Simulation summary

Compound, Space group, System, Method, Remark, Result, lab value
CrTaTe4, Pmn21, "atomically thin sheet, 1-layer", rev-vdW-DF2, -, work function 4.84 eV, -
Si2V, -, "film, in (0001) orientation,, about 10 Å thick, with niobium in place of the outermost vanadium", DFT (LDA), doubtful, density of states within about 0.2 eV of the Fermi level 0.730 states/eV per atom, -
Cu3SSe3Ta, R3m, -, DFT (r2SCAN), -, mean electron mass 1.10 m_e, -
Al2InN6Sc3, C2, -, DFT (r2SCAN), -, lattice constant a 5.392 Å; lattice constant b 9.281 Å; lattice constant c 5.405 Å, -
AlMn3Zn2, P4/mmm, -, MACE-MPA-0 (machine-learned potential), -, bulk modulus 120 GPa, -
graphite (C), P63/mmc, "sheet, 1 layer", DFT (LDA), -, cleavage energy 0.14 J/m2, -
B2 AlRu, -, "(1 1 0) surface plane, slab thickness = 10.6 Å", DFT-PBEsol, -, work function 4.81 eV, -
ordered Mo0.25W0.75Se2, -, atomically thin sheet, DFT-PBEsol, -, mean distance to the nearest neighbour 2.520 Å; height between the outermost atoms 3.344 Å; lattice constant a 6.536 Å; mean distance from Mo to its 6 nearest neighbours 2.519 Å; mean distance from W to its 6 nearest neighbours 2.522 Å, -
As2BaCa2, Cmc21, -, DFT-PBEsol, without LO-TO splitting, top optical phonon 259 cm-1, -
CdSb2Sn, R3m, -, DFT-PBE, -, calculated band gap 0.00 eV, -
Si2TaTi, Immm, "Nb_Ti, 1 out of 8", DFT-PBEsol, -, lattice constant a 3.539 Å; lattice constant b 4.494 Å; lattice constant c 7.488 Å; mean distance from the doped site to its 12 nearest neighbours 2.814 Å; change in volume per atom 0.574 %, -
ordered Zr0.5Ti0.5SSe, P-3m1, -, PBE+D3(BJ), -, density of states within about 0.4 eV of the Fermi level 0.196 states/eV per atom, -
AgGaO2, I-42d, -, MACE-MPA-0 (machine-learned potential), -, volume 14.2 Å³/atom, "AgGaO2 (Pna21): volume = 13.59 Å³/atom (293 K, diffraction)"
GaO4P, I-4, -, DFT-PBE, -, calculated smallest direct gap 5.078 eV, GaO4P (P3121): band gap = 7.1 eV
hexagonal TeZn, P63mc, "(10-10) surface plane, slab thickness = 11.1 Å", DFT-PBEsol, -, electron affinity 3.47 eV, "TeZn (cubic, F-43m): electron affinity = 3.53 eV (298 K)"
CNNbTa, P3m1, "(11-20) surface plane, slab thickness = 7.5 Å", DFT (LDA), -, density of states within about 0.2 eV of the Fermi level 0.655 states/eV per atom, -